Computed values

AuAg in Pm-3m | MS2 | electronic density of states near the Fermi level (within about 0.2 eV): 0.292 states/eV per atom | energy relative to the CuPt-type phase: 33.15 meV per atom
NaLaTi2O6 in Pmm2 | DFT-LDA | lowest optical-branch frequency at the BZ center (negative for an imaginary mode): 46.72 cm⁻¹
Co5Pt3SiGe3 in P3m1 | MACE-MPA-0 (machine-learned potential) | Voigt–Reuss–Hill shear modulus: 32.05 GPa | Young's modulus E in the Hill approximation: 90.95 GPa | elastic constant C11: 272.3 GPa | elastic constant C12: 214.8 GPa | elastic constant C13: 144.2 GPa | elastic constant C33: 198.6 GPa
2H-PbI2 | rev-vdW-DF2 | average volume per atom: 42 Å³/atom [expt.: volume = 41.79 Å³/atom (diffraction)]
ordered Mg0.25Zn0.75O in P3m1, (11-20) biaxial strain, ε = -1.2% | DFT (PBEsol) | effective mass of electrons: 0.20 mₑ
MgInAlO4 in Imma, -2% uniaxial strain along [001] | HSE06@PBE | calculated lowest direct bandgap: 4.259 eV
zinc-blende GaAs in F-43m, -0.75% biaxial strain in the (110) plane | MACE-MPA-0 (machine-learned potential) | lowest optical-branch frequency at the BZ center (negative for an imaginary mode): 250.1 cm⁻¹
In3Sn in C2/m | WC | ⟨vF⟩: 10.38 10⁵ m/s